Formula & Symmetry & Case & lab value & Functional & Result \\
\hline
ZnSiO$_3$ ilmenite & - & under uniaxial strain of -2.25% in the [1$\bar{1}$00] direction, other dimensions fixed & - & MS1 & energy relative to the unstrained cell 6.719 meV/atom; uniaxial stress, positive in tension -10.30 GPa \\
1T-SnSe$_2$ & - & - & thermal conductivity 6.9 W/(m K) (single crystal, in the basal plane, 300 K, laser flash), thermal conductivity 0.9 W/(m K) (single crystal, along c, 300 K, laser flash) & r2SCAN+D3(BJ) & lowest optical phonon at the zone centre (negative if imaginary) 123.0 cm⁻¹; mean lattice thermal conductivity at 300 K 6.843 W/(m K); lattice thermal conductivity across the c axis at 300 K 9.483 W/(m K); lattice thermal conductivity along the c axis at 300 K 1.563 W/(m K); mean lattice thermal conductivity at 300 K with a single isotope of each element 6.969 W/(m K) \\
PtGaGe & F-43m & - & - & PBEsol & elastic Debye temperature 199.6 K \\
Co$_2$Si & Fm$\bar{3}$m, cubic & -2% (001) biaxial strain & unstrained Co2Si (Pnma): volume 10.89 Å³/atom (diffraction) & r2SCAN+rVV10 & volume 11.6 Å³/atom \\